Computed values

With DFT-HSE06, we obtain for ZrTiInN (P63mc) a calculated electronic band gap of 0.00 eV. Calculations on cobalt blue (CoAl2O4) with DFT-HSE06 yield a calculated minimum direct band gap of 5.19 eV. Experiment gives CoAl2O4 (Fd-3m) a band gap of 3.9 eV (powder, nanostructure, diffuse reflectance). With DFT-r2SCAN, we obtain for FeCo5 (P-3m1) a shear modulus of 109 GPa and a Young's modulus of 278 GPa. Calculations on the HfNbGe (112) surface (I4/mmm) with DFT-PBEsol yield a surface energy σ of 2.04 J/m^2. With DFT-r2SCAN, we obtain for the InGa16Al15As32 (102) surface (I-42m) a surface energy σ of 0.98 J/m^2. With DFT-HSE06, we obtain for Ba6Mo3O12(SO6) (R3) a volume per atom of 14.6 Å^3/atom. Calculations on HfVO4 (P2/c) with DFT-HSE06 (remark: the magnetic order is undecided) yield a net magnetization of 0.00 μB/atom. With r2SCAN+rVV10, we obtain for a (010) slab of LaNb(PO4)2(SO4) (Cc) a surface energy σ of 1.04 J/m^2. Calculations on Cu2Ag (I4/mmm) with DFT-r2SCAN yield an E_f of 0.05 eV atom⁻¹. With r2SCAN+rVV10, we obtain for CaHf15O31 (P1) an E_f of -3.80 eV atom⁻¹. With DFT-r2SCAN, we obtain for the Y3Pt2Ga9 (001) surface (Immm) a work function of 3.89 eV. Calculations on Mg7GaV8O16 (P-1) with DFT-HSE06 yield a highest magnetic moment on any atom of 2.19 μB, a saturation magnetic polarisation J_s of 0.04 T and a magnetic energy difference ΔE = E_other − E_FM (lowest-energy other order) of -240 meV per magnetic atom. Calculations on Na2GdCl5 (Pnma) with DFT-r2SCAN yield a calculated density of 3.33 g cm⁻³, a formation energy with respect to competing phases of 8 meV atom⁻¹ and an atomisation energy per atom of 3.93 eV atom⁻¹. With DFT-HSE06, we obtain for ZnTa2N4 (Fd-3m) a calculated minimum direct band gap of 1.13 eV. With G0W0 with spin-orbit coupling, we obtain for Sr3Al3N5 (P-1) a calculated electronic band gap of 3.74 eV. With DFT-r2SCAN, we obtain for a N(i) center in PtB (R-3m) (remark: with the framework broken) a N–host binding energy for a single guest atom of -1.35 eV. With the study of doping limits (r2SCAN, against HSE06's band edges), we obtain for Sc6SeO12 (R-3) a depth of the n-type pinning level below the bottom of the conduction band of 1.75 eV and a p-type pinning level E_pin − E_VBM of 0.96 eV. Calculations on CoNi3Ge4 (Pm) with DFT-PBEsol yield an E_f of -0.36 eV atom⁻¹. With DFT-r2SCAN, we obtain for Al24WB7N32 (P1) a volume per atom of 9.7 Å^3/atom. With r2SCAN+U, we obtain for MnSiO3 (C2/c) an incompressibility of 93 GPa. Experiment gives it a bulk modulus of 88 GPa (clinopyroxene HP-C2/c, high-pressure phase). With DFT-r2SCAN, we obtain for antiperovskite Mg3AsN (Pm-3m) an E_f of -0.90 eV atom⁻¹. With DFT-r2SCAN, we obtain for Co21Ga2B6 (Fm-3m) a highest magnetic moment on any atom of 2.09 μB, a saturation magnetic polarisation J_s of 1.08 T, a magnitude of the spin polarization at the Fermi level of 59 % and a magnetic energy difference ΔE = E_other − E_FM (lowest-energy other order) of 26 meV per magnetic atom. With DFT-r2SCAN, we obtain for CaMg8Cu4 (I4/mmm) a volume per atom of 18.8 Å^3/atom. Calculations on the AgAl3P2Te2 (001) surface (P-4m2) with band alignment in G0W0 (on r2SCAN's bands) yield a G0W0 ionization potential of 4.94 eV and a G0W0 electron affinity of the most stable surface of 3.36 eV. Calculations on an Al(Si) center in pyrochlore Sc2Si2O7 (Fd-3m) with r2SCAN, against HSE06's band edges yield an acceptor energy level E_A measured from the top of the valence band of 0.80 eV, a deepest defect level measured from the nearest band edge of 0.80 eV, a defect-related photoluminescence (PL) peak energy of 3.69 eV and a classical barrier for nonradiative carrier capture of 2.86 eV. With DFT-r2SCAN, we obtain for LuAg4 (I4/m) a calculated density of 10.82 g cm⁻³, a formation energy with respect to competing phases of -15 meV atom⁻¹, an atomisation energy per atom of 3.36 eV atom⁻¹ and a DOS at E_F of 0.32 per eV per atom. Calculations on NaSr3TaO6 (R-3c) with DFT-r2SCAN yield an E_f of -3.05 eV atom⁻¹. Calculations on Ba7Ca2Mn3Nb2O20 (R-3m) with r2SCAN+U yield an incompressibility of 94 GPa. Calculations on the ZrTiN (102) surface (Pmmn) with DFT-r2SCAN yield a work function of 3.56 eV. With the study of a defect (r2SCAN, against HSE06's band edges, with one trapped carrier's self-interaction removed), we obtain for interstitial Na in Sr3MoO6 (R-3) a formation energy of the defect with the Fermi level at mid-gap, under growth conditions that favour it of -0.21 eV and a formation energy of interstitial Na at mid-gap, referenced to elemental Na of -1.34 eV. Calculations on LuAuO2 (R-3m) with DFT-r2SCAN yield an E_f of -2.42 eV atom⁻¹. With DFT-r2SCAN, we obtain for X2-Sc2SiO5 a static dielectric constant κ of 13.3.